{"formula": "Sc2Te2S", "sg": "#15", "xc": "HSE06", "mixing energy relative to Sc2S3 and Sc2Te3 in the C2/c structure [meV/atom]": 64.09}
{"formula": "In4GaAs5", "sg": "I-4", "xc": "PBEsol", "ΔH_f [eV per atom]": -0.22}
{"formula": "Ge2TeSe4S2", "sg": "C2", "case": "on the lattice of Sn2TeSe4S2", "xc": "mBEEF", "calculated band-gap energy [eV]": 0.38}
{"formula": "MgLaCu2", "sg": "#194", "xc": "HSE06", "remark": "doubtful: it includes the strain energy of another functional's geometry", "ΔH_f [eV per atom]": -0.19}
{"formula": "chromium monocarbide", "sg": "#63", "xc": "PET-OMat-S (machine-learned potential)", "remark": "without LO-TO splitting", "ω_max(Γ) [cm-1]": 667}
{"formula": "BeLi2Cl4", "sg": "I-42m", "xc": "r²SCAN", "remark": "doubtful", "reciprocal of the direction-averaged inverse hole effective mass [m0]": 3.094}
{"formula": "CsHF", "sg": "#12", "case": "at 1.5 gigapascals", "xc": "SOGGA", "atomic volume [Å3/atom]": 19.9}
{"formula": "La3CuSiSe7", "sg": "#173", "xc": "PET-MAD-S 1.6 (machine-learned potential)", "ΔH_f [eV per atom]": -1.70}
{"formula": "YPd2AlGa2", "sg": "#164", "case": "fixed YPd2ZnGa2 cell", "xc": "r²SCAN", "DOS within ~0.2 eV of E_F [states/eV per atom]": 0.447, "direction-averaged Drude plasma frequency [eV]": 5.556, "basal-plane Drude plasma energy ħω_p [eV]": 5.916, "c-axis Drude plasma frequency [eV]": 4.753, "⟨ρλ⟩ (orientational average) [10⁻¹⁶ Ω m²]": 11.11, "bulk resistivity × MFP, basal plane [10⁻¹⁶ Ω m²]": 9.938}
{"formula": "PbZnSSe", "sg": "#186", "case": "at 2 gigapascals", "xc": "r2SCAN+rVV10", "a-axis lattice constant [Å]": 3.861, "cell length c [Å]": 14.98, "calculated density [g/cc]": 6.589, "average nearest-neighbor distance ⟨d_NN⟩ [Å]": 2.484, "shortest S–X distance (X in the first shell) [Å]": 2.339, "first-shell S bond distance (max.) [Å]": 2.339}
{"formula": "chalcopyrite silver gallium selenide", "xc": "LAK", "calculated band-gap energy [eV]": 1.09, "experiment": "band gap 1.8 eV (powder, optical band gap)"}
{"formula": "NiSnF6", "sg": "#148", "xc": "SCAN+rVV10", "magnetic moment per atom [Bohr magnetons per atom]": 0.25}
{"formula": "SnPtS2Se2", "sg": "Imm2", "xc": "PBEsol", "incompressibility [GPa]": 40}
{"formula": "LuScCu4O8", "sg": "#82", "xc": "r²SCAN", "ΔH_f [eV per atom]": -1.85}
{"formula": "MgAg2SnSe3Te", "sg": "#8", "xc": "r²SCAN", "remark": "without LO-TO splitting", "ω_max(Γ) [cm-1]": 275}
{"formula": "TaVSe5", "sg": "#2", "xc": "PBEsol", "lowest optical phonon frequency at Γ (imaginary shown as negative) [cm-1]": 61.04}